Computed values

Compound & Symmetry & Case & observed & Theory & Remark & Result \\
\hline
hexagonal GaP & - & - & GaP (wurtzite, P63mc): band gap 2.13 eV (nanostructure, 4 K) & GLLB-SC & - & computed band gap 2.25 eV \\
Pt₂NdSi₂ & I4/mmm & - & - & DFT-PBEsol & - & unit cell dimension a 4.116 Å; c lattice constant 10.14 Å; mass per unit volume 11.42 g/cm³; avg. NN distance r_NN 2.561 Å; mean Si–neighbor distance (5 nearest neighbors) 2.443 Å \\
Sn₄Ga₂ZrHf & Cmmm & superlattice with a 1 + 1 repeat & - & rSCAN & doubtful: it includes the strain energy of another functional's geometry & enthalpy of formation -0.12 eV atom⁻¹ \\
Cu2PdAuSn2 & P4/nmm & 2 + 2 superlattice & - & DFT (r2SCAN) & - & computed band gap 0.00 eV \\
La₄PTeSe₂ & P2/m & - & - & MACE-MPA-0 (machine-learned potential) & - & average volume per atom 29.6 Å3/atom \\
CoCu2 & Cmcm & - & - & DFT (r2SCAN) & - & density of states N(E) averaged over approximately E_F ± 0.4 eV 0.602 states/eV per atom; spin polarization ratio near the Fermi energy -51.74 %; maximum local spin moment 1.851 μ_B \\
W₂TiTa & P4/mmm & superlattice with a 1 + 1 repeat & - & PET-MAD-S 1.6 (machine-learned potential) & - & G_VRH 48.11 GPa; Young's modulus (Voigt–Reuss–Hill average) 133.6 GPa; Voigt-Reuss-Hill Poisson ratio ν_VRH 0.388; v_L (polycrystal) 4.188 km/s; transverse wave speed c_T in a polycrystalline solid 1.790 km/s; Debye temperature from elastic constants 236.6 K \\
Mn₂HfAs₂ & I4/mmm & - & - & DFT (LDA) & - & density of states N(E) averaged over approximately E_F ± 0.4 eV 0.829 states/eV per atom \\
MnCoRu4Sb2 & P4/mmm & 2 + 2 superlattice & - & PBEsol+DMFT & not the ground state & maximum dynamically screened moment of a d shell in the paramagnetic state 3.584 μ_B; max. d-shell μ_inst 3.748 μ_B \\
Zr₂Hf₂C & P4/mmm & superlattice with a 1 + 1 repeat & - & DFT-PBEsol & - & enthalpy of formation -0.28 eV atom⁻¹ \\
Hf2GaC & R-3m & - & - & hybrid DFT (HSE06) & - & average volume per atom 16.2 Å3/atom \\
SnS₂ & I4̄2d & - & SnS2 (P-3m1): band gap 2.1 eV (n-type) & TPSSh & - & computed band gap 2.89 eV \\